{"compound": "RbCsTeF6", "space_group": "No. 143", "system": "-1% biaxial strain in the (0001) plane", "method": "DD-RSH-CAM", "theoretical energy gap [eV]": 8.96}
{"compound": "ScKSSe", "space_group": "No. 156", "method": "DFT-r2SCAN", "theoretical energy gap [eV]": 2.15}
{"compound": "In3Hf2Zn", "space_group": "No. 10", "method": "DFT-HSE06", "theoretical energy gap [eV]": 0.00}
{"compound": "wurtzite ZnTe", "system": "at 0.5 GPa", "experiment": "ZnTe (P63mc): band gap 2.3 eV (nanostructure, micro-photoluminescence of single nanowires at room temperature)", "method": "DFT (LDA)", "theoretical energy gap [eV]": 1.41}
{"compound": "SnAuLa", "space_group": "No. 186", "system": "+1% biaxial strain in the (0001) plane", "method": "r2SCAN+D3(BJ)", "theoretical energy gap [eV]": 0.00}
{"compound": "Hf4Ge4SeS3", "space_group": "No. 107", "method": "DFT-PBEsol", "theoretical energy gap [eV]": 0.00}
{"compound": "NbBaP2O8", "space_group": "No. 12", "system": "+2.25% uniaxial strain along [100]", "method": "DFT-PBEsol", "remark": "doubtful: a missing or small moment may come from starting with too little spin, or none", "theoretical energy gap [eV]": 0.00}
{"compound": "high-pressure rhombohedral KO3Cl", "experiment": "KO3Cl (P21/m): band gap 8.0 eV (reflection and photoemission yield spectra)", "method": "DFT-PBEsol", "theoretical energy gap [eV]": 5.02}
{"compound": "Pd2ScSb", "space_group": "No. 139", "method": "HISS", "theoretical energy gap [eV]": 0.00}
{"compound": "ZrGeO4", "space_group": "No. 65", "system": "-2.25% uniaxial strain along [100], other dimensions held", "method": "TASK", "theoretical energy gap [eV]": 2.86}
{"compound": "spinel CdAl2O4", "space_group": "Fd-3m", "method": "BEEF-vdW", "theoretical energy gap [eV]": 2.78}
{"compound": "CdI2-type SiS2", "method": "HSE06+D3", "theoretical energy gap [eV]": 2.27}
{"compound": "NbAg3Au", "space_group": "Cm", "method": "DFT-PBEsol", "theoretical energy gap [eV]": 0.00}
{"compound": "AlKSeTe", "space_group": "No. 24", "system": "+3.6% uniaxial strain along [010], other dimensions held", "method": "r2SCAN+SOC", "theoretical energy gap [eV]": 2.79}
{"compound": "Co2Al2Ge", "space_group": "P-3m1", "method": "PBEsol+DMFT", "theoretical energy gap [eV]": 0.00}
{"compound": "Cu2AgPS4", "space_group": "No. 31", "system": "+1.6% biaxial strain in the (001) plane", "method": "DFT-HSE06", "theoretical energy gap [eV]": 2.37}
{"compound": "Zn7CdS5Se3", "space_group": "No. 156", "method": "r2SCAN+D3(BJ)-ATM", "theoretical energy gap [eV]": 1.82}
{"compound": "Sn2Ge7Si3", "space_group": "No. 156", "system": "+1.5% shear strain between [1-100] and [11-20]", "method": "DFT (LDA)", "theoretical energy gap [eV]": 0.00}
{"compound": "Al3GaPAs3", "space_group": "No. 38", "system": "+3% biaxial strain in the (001) plane, other dimensions held", "method": "DFT-HSE06", "theoretical energy gap [eV]": 1.66}
{"compound": "SnZrBa2O6", "space_group": "No. 225", "experiment": "BaZr0.5Sn0.5O3 (alloy, Pm-3m): band gap 4.2 eV (UV-vis diffuse reflectance at room temperature)", "method": "HSE12", "theoretical energy gap [eV]": 6.57}
{"compound": "Cu3SrSi2", "space_group": "No. 191", "system": "on the lattice of SrPt3Si2", "method": "DFT-HSE06", "theoretical energy gap [eV]": 0.00}
{"compound": "In2Rh4NbTa3", "space_group": "No. 38", "method": "optPBE-vdW", "theoretical energy gap [eV]": 0.00}
{"compound": "TiYO", "space_group": "No. 129", "method": "OFR2", "theoretical energy gap [eV]": 0.00}
{"compound": "Bi2Mg2LiK", "space_group": "No. 99", "method": "DFT-HSE06", "theoretical energy gap [eV]": 0.90}
{"compound": "RhNi3", "space_group": "No. 221", "method": "DFT (LDA)", "theoretical energy gap [eV]": 0.00}
{"compound": "Fe2Y2BC", "space_group": "No. 74", "method": "DFT-HSE06", "theoretical energy gap [eV]": 0.00}
{"compound": "Sn3AgSr", "space_group": "No. 107", "method": "DFT-HSE06", "theoretical energy gap [eV]": 0.00}
{"compound": "Pb3SnSeTe3", "space_group": "P4/mmm", "system": "+2% biaxial strain in the (001) plane", "method": "DFT-HSE06", "theoretical energy gap [eV]": 0.31}
{"compound": "GaNi2Ta", "space_group": "No. 123", "method": "DFT-HSE06", "theoretical energy gap [eV]": 0.00}
{"compound": "Rb2CaCl2I2", "space_group": "I4/mmm", "method": "B3LYP", "theoretical energy gap [eV]": 5.53}
{"compound": "Pt2HfS2Se4", "space_group": "No. 12", "method": "r2SCAN+D3(BJ)", "theoretical energy gap [eV]": 0.85}
{"compound": "RbH2I", "space_group": "Pmmn", "system": "on the lattice of CsH2I", "method": "DFT-HSE06", "theoretical energy gap [eV]": 5.24}